Calculated properties

* monoclinic CuMn2BiTe4 (space group Cm, No. 8), +3% biaxial strain in the (010) plane: PBE magnetization M 1.24 μ_B/atom
* PtCu (space group P3m1), +0.75% biaxial strain in the (0001) plane: r²SCAN computed band gap 0.00 eV
* CoNiGe4 (space group R-3m), on the lattice of CoNiSi4: LDA mean nearest-neighbour (NN) spacing 2.286 Å, average distance from the Ge site to its first coordination shell 2.445 Å
* tetragonal FePtNi6 (space group P4/mmm, No. 123), +1.5% uniaxial strain along [001], other dimensions held: PBE N(E) within ~0.2 eV of EF 1.279 states/eV per atom, degree of spin polarisation around EF -68.50 %, maximum local spin moment 2.894 μ_B, strain energy Es 2.044 meV per atom, longitudinal stress in uniaxial tension (+) or compression (−) 3.945 GPa
* trigonal InGaP2 (space group P3m1, No. 156): LDA (remark: without LO-TO splitting) maximum zone-center phonon frequency (no LO-TO splitting) 363 cm^-1 [lab value: InGaP2 (alloy, F-43m): highest zone-centre phonon = 372 cm⁻¹ (infrared transmission)]
* monoclinic ZrMoSi4 (space group P2, No. 3), +1.6% uniaxial strain along [001]: PBE d_max from Zr to its first coordination shell 3.357 Å, mean transverse strain ε_trans -0.311 %
* orthorhombic CrGe2Se3 (space group Immm, No. 71): r²SCAN computed band gap 0.00 eV
* rhombohedral MgCd3S3Se (space group R3m, No. 160), on the lattice of MgZn3S3Se: PBE direction-averaged hole mass mh (harmonic mean) 0.389 m_e
* tetragonal InNaO (space group P4/mmm, No. 123): LDA N(E) within ~0.2 eV of EF 0.213 states/eV per atom, mean Fermi speed 5.755 10⁵ m/s, Hill shear modulus 43.55 GPa, modulus of elasticity (Hill average) 107.0 GPa, C11 94.06 GPa, C12 31.59 GPa
* monoclinic NaN3 (space group C2/m, No. 12), at 4.5 GPa: PBEsol+D3(BJ) computed band gap 4.28 eV
* tetragonal CaFe2PAs (space group I4mm, No. 107), -2% uniaxial strain along [100]: MACE-MPA-0 (machine-learned potential) average volume per atom 15.3 Å³/atom
* monoclinic TiSi2O6 (space group C2, No. 5), -1.5% biaxial strain in the (001) plane: PBE cell length a 9.331 Å, cell parameter along the b axis 4.977 Å, cell parameter along the c axis 5.785 Å, calculated density 2.473 g/cm^3, mean nearest-neighbour (NN) spacing 1.651 Å, shortest Ti nearest-neighbour distance 1.813 Å
* CoPd3Ge2Si2 (space group Pm): PBEsol calculated density 8.393 g/cm^3, mean nearest-neighbour (NN) spacing 2.391 Å, cell length a 5.612 Å, cell parameter along the b axis 3.360 Å, cell parameter along the c axis 6.082 Å, conventional unit cell angle β 90.52 deg
* orthorhombic FeB (space group Pnma, No. 62): PBE N(E) within ~0.2 eV of EF 0.771 states/eV per atom, degree of spin polarisation around EF -76.05 %, maximum local spin moment 1.186 μ_B [lab value: ordered moment = 1.1 μB (for Fe, 4 K, magnetisation)]
* orthorhombic GeTeO4 (space group Cmmm, No. 65): LDA computed min. direct gap 1.578 eV
* monoclinic BiSb (space group P21/m, No. 11), -3% uniaxial strain along [001]: PBE average volume per atom 33.9 Å³/atom
* rhombohedral Pd3Au3Sn2 (space group R3m, No. 160): PBEsol computed band gap 0.00 eV
* BaCaTi2O6 (space group P4/mmm), +1.5% biaxial strain in the (001) plane: PBEsol strain perpendicular to the (001) plane -0.883 %
* monoclinic HfSnS4 (space group Pc, No. 7): PET-OMat-S (machine-learned potential) bulk modulus B0 79 GPa
* TiCrB (space group P-62m): PBE N(E) within ~0.2 eV of EF 0.781 states/eV per atom, degree of spin polarisation around EF 47.71 %, maximum local spin moment 0.830 μ_B
* monoclinic GdFe2Ni6Si3 (space group C2/c, No. 15): PBE+U average volume per atom 12.5 Å³/atom
* ferroelectric LiTaO3 (space group R3c, No. 161), +2.4% biaxial strain in the (11-20) plane: HSE06@PBE computed band gap 5.54 eV [lab value: unstrained LiTaO3 (R3c): band gap = 4.7 eV]
* trigonal Al2PAs (space group P3m1, No. 156), +2% uniaxial strain along [0001]: PET-OMAD-S (machine-learned potential) average volume per atom 21.9 Å³/atom
* Cu: PBE calculated density 8.794 g/cm^3, mean nearest-neighbour (NN) spacing 2.570 Å, cell length a 3.634 Å, average Cu-site bond length (12 nearest neighbors) 2.570 Å [lab value: density = 8.96 g/cm³ (fc cubic, 293 K), a = 3.615 Å (ccp)]